C3GeMo2Zr2 [#194] by r²SCAN => atomic volume 13 Å3/atom
Bi3Se6Te [#11] by r2SCAN+rVV10 => atomic volume 30 Å3/atom
IrSn2 [#225] by r2SCAN+rVV10 => atomic volume 21 Å3/atom; vs expt.: volume 21.22 Å³/atom (diffraction)
Ge4S5 [#87] by r2SCAN+rVV10 => atomic volume 19 Å3/atom
Fe16MnSi8Ti7 [#225] by r²SCAN => atomic volume 11 Å3/atom
Hf4SbN4Br2 [R-3m] by r2SCAN+rVV10 => atomic volume 17 Å3/atom
AuCs2 [#60] by r²SCAN => atomic volume 65 Å3/atom
Al6O12Te [#2] by HSE => atomic volume 10 Å3/atom
Cs2Rb2Se [#166] by r²SCAN => atomic volume 69 Å3/atom
BiGa3InKNa3Sb15 [#6] by r2SCAN+rVV10 => atomic volume 31 Å3/atom
BaBi4K3O12 [#229] by r2SCAN+rVV10 => atomic volume 15 Å3/atom
Ba2N3P [#64] by r2SCAN+rVV10 => atomic volume 17 Å3/atom
MgMo6O12 [#148] by r²SCAN => atomic volume 12 Å3/atom
Na2O7W2 [#64] by r²SCAN => atomic volume 14 Å3/atom; vs expt.: volume 14.36 Å³/atom (diffraction)
MgTiNbN3 [P63mc] by r²SCAN => atomic volume 10 Å3/atom
SrPo2O2(BO3)2 [R-3m] by r2SCAN+rVV10 => atomic volume 12 Å3/atom
HgTe2 [#205] by r2SCAN+rVV10 => atomic volume 32 Å3/atom
In2Se6Sr5 [#166] by r²SCAN => atomic volume 30 Å3/atom
FeSSe [#198] by r2SCAN+rVV10 => atomic volume 14 Å3/atom
LiAsSeS [Cc] by r2SCAN+rVV10 => atomic volume 21 Å3/atom
CHf2N4 [#164] by r²SCAN => atomic volume 12 Å3/atom
CaMoO6SrV [#4] by r2SCAN+U => atomic volume 12 Å3/atom
Al2BiLaO6 [#146] by r²SCAN => atomic volume 11 Å3/atom
Hf3O2 [#167] by r²SCAN => atomic volume 14 Å3/atom